{"compound": "rock-salt CaTe", "space_group": "Fm-3m", "method": "PET-MAD-S 1.6 (machine-learned potential)", "volume [Å³ per atom]": 32.6, "experimental value": "volume 31.93 Å³/atom (diffraction)"}
{"compound": "ScAu₄Zn₂Al", "space_group": "R3̄m, rhombohedral", "system": "neutral scandium vacancy (V_Sc), 32-atom cell", "method": "AM05", "density of states within about 0.4 eV of the Fermi level [states/eV per atom]": 0.354}